{"compound": "NbNaO3", "space_group": "Amm2", "method": "PBEsol", "atomic volume [Å³ per atom]": 12.4, "experiment": "NbNaO3 (Pbcm): volume 11.88 Å³/atom (diffraction)"}
{"compound": "Cd3Sc2O6", "space_group": "R3m", "method": "SevenNet-0 (machine-learned potential)", "atomic volume [Å³ per atom]": 14.9}